Task: estimate the SevenNet-l3i5 (machine-learned potential) result for Cd2HfO6Zr (#123).
Answer: ΔHf -2.2 eV atom⁻¹

Q: What does PET-OMat-S (machine-learned potential) give for K2NbO6Ta (#123) (uniaxial [100] strain of +4.5%)?
A: The atomic volume is 14 Å³/atom.

Q: What does GFN1-xTB (tight binding) give for Ga2InP3 (#44) (under an applied pressure of 8 GPa)?
A: The atomic volume is 21 Å³/atom.

Q: What does HSE06@PBE give for Br3Cl3Cs2Pb2 (#115)?
A: The computed energy gap is 2.2 eV.
When CsPbBr1.5Cl1.5 (alloy, Pnma) is measured, the band gap is 2.72 eV.

Task: estimate the DFT-PBE result for an isolated sheet of WSe2 (tungsten diselenide) (biaxially strained in plane by +1%).
Answer: lowest optical phonon frequency at Γ (imaginary shown as negative) 166.5 cm⁻¹

Q: What does DFT-PBE give for CuPt-ordered InAlP2 (R3m) (-4.5% biaxial strain in the (0001) plane)?
A: The total energy per atom referenced to zero strain is 48.47 meV/atom and the mean in-plane stress σ∥ (positive = tensile) is -7.742 GPa.

Task: estimate the HSE06@PBE result for BiCa6Cl6P (#123).
Answer: computed energy gap 2.7 eV

Q: What does DFT-PBE give for Zn3STe2 (C222) (-2.4% biaxial strain in the (001) plane)?
A: The computed energy gap is 1.0 eV.

Q: What does DFT (LDA) give for Al3O6Sc (#146) (-1.5% (0001) biaxial strain, out-of-plane dimension fixed)?
A: The CBM effective mass is 2.30 m0.

Task: estimate the MACE-MPA-0 (machine-learned potential) result for SmAuSi (P4/nmm).
Answer: G_VRH 41.47 GPa, Young's modulus E in the Hill approximation 106.9 GPa, elastic stiffness coefficient c11 130.4 GPa, elastic stiffness coefficient c12 48.12 GPa, elastic stiffness coefficient c13 64.44 GPa and elastic stiffness coefficient c33 148.1 GPa

Q: What does PBE0 give for Cs2MnF6 (Fm-3m)?
A: The computed energy gap is 6.2 eV.

Task: estimate the MACE-MPA-0 (machine-learned potential) result for KZn4AsO3 (P-6m2).
Answer: atomic volume 17 Å³/atom

Task: estimate the DFT (LDA) result for LiAuGa2 (Fm-3m) (on the lattice of LiIrGa2).
Answer: computed energy gap 0.0 eV

Q: What does rev-vdW-DF2 give for Ge2SSe3Sn2 (#6) (uniaxial [100] strain of -1.2%)?
A: The total energy per atom referenced to zero strain is 0.299 meV/atom and the σ_uniaxial (tensile > 0) is -0.283 GPa.

Task: estimate the PET-OMAD-S (machine-learned potential) result for SSn2Te (#6) (under biaxial strain of +0.75% in the (010) plane).
Answer: atomic volume 29 Å³/atom

Task: estimate the DFT (r2SCAN) result for Ruddlesden–Popper Ba3O7Sn2.
Answer: ΔHf -2.6 eV atom⁻¹

Q: What does DFT-PBE give for Al2C3N3V8 (#156)?
A: The density of states N(E) averaged over approximately EF ± 0.4 eV is 0.600 states/eV per atom.

Task: estimate the DFT (LDA) result for NiRu (#123) (sheared by +3% between the [001] and [100] axes).
Answer: computed energy gap 0.0 eV

Task: estimate the PET-OMat-S (machine-learned potential) result for HgLiMgPd (#216) (remark: without LO-TO splitting).
Answer: maximum zone-center phonon frequency (no LO-TO splitting) 322 cm⁻¹

Q: What does DFT-PBEsol give for GaInO6Y2 (#146)?
A: The CBM effective mass is 0.34 m0.

Q: What does DFT (LDA) give for CaHfPd10 (#191) (remark: doubtful: it includes the strain energy of another functional's geometry)?
A: The ΔHf is -0.3 eV atom⁻¹.

Task: estimate the DFT (LDA) result for AlBN2 (#160) (under biaxial strain of +2% in the (0001) plane).
Answer: lowest optical phonon frequency at Γ (imaginary shown as negative) 312.1 cm⁻¹

Task: estimate the DFT-PBEsol result for Mn4InAlB4 (Cmmm) (+0.75% shear strain between [001] and [100]).
Answer: density of states N(E) averaged over approximately EF ± 0.2 eV 0.692 states/eV per atom, spin polarization ratio near the Fermi energy 13.43 %, max. atomic spin moment ms 0.276 μ_B, total energy per atom referenced to zero strain 0.277 meV/atom and shear stress τ 1.233 GPa

Q: What does DFT (LDA) give for CdTi2SnO6 (R3)?
A: The mh* (harmonic average over directions) is 2.736 m0.

Q: What does DFT (LDA) give for c-boron phosphide?
A: The mean electronic dielectric constant ε∞ is 9.195, the long-wavelength refractive index n∞ averaged over polarisation directions is 3.032 and the birefringence (ne − no) is 0.000.
When BP (F-43m) is measured, the electronic permittivity is 8.2 (zinc-blende) and the refractive index is 3.

Task: estimate the r2SCAN+rVV10 result for theophrastite (H2NiO2) (P-3m1 symmetry prior to optimization).
Answer: lattice parameter along the a axis 3.113 Å, lattice parameter c 4.429 Å, volumetric mass density 4.141 g/cc, average nearest-neighbor distance ⟨dNN⟩ 1.187 Å and shortest distance between nickel and a neighbouring atom 2.061 Å
In the lab, it shows a = 3.126, c = 4.593 Å (deuterated, Ni(OD)2, neutron powder diffraction) and a density of 3.946 g/cm³ (β).

Task: estimate the DFT-PBEsol result for Hf3Ir (#194) (under an applied pressure of 5 GPa).
Answer: atomic volume 18 Å³/atom

Q: What does DFT-PBEsol give for Zn3PBi (Pmm2) (+2.4% biaxial strain in the (001) plane)?
A: The atomic volume is 22 Å³/atom.

Q: What does r2SCAN+D3(BJ)-ATM give for baddeleyite titania?
A: The computed direct band gap is 2.747 eV.
Experiment gives TiO2 (anatase, I41/amd) a smallest direct gap of 3.98 eV (experiment quoted from earlier work).

Task: estimate the DFT-PBEsol result for Ge5Pb3 (#156) (in the Sn3Ge5 lattice).
Answer: density of states N(E) averaged over approximately EF ± 0.2 eV 0.146 states/eV per atom

Task: estimate the DFT (LDA) result for an isolated sheet of GeS (germanium monosulfide) (in the GeSe lattice) (remark: doubtful).
Answer: mh* (harmonic average over directions) 0.331 m0

Q: What does optB88-vdW give for TiTaAl6 (C2/m) (-2% biaxial strain in the (001) plane)?
A: The density of states N(E) averaged over approximately EF ± 0.2 eV is 0.320 states/eV per atom.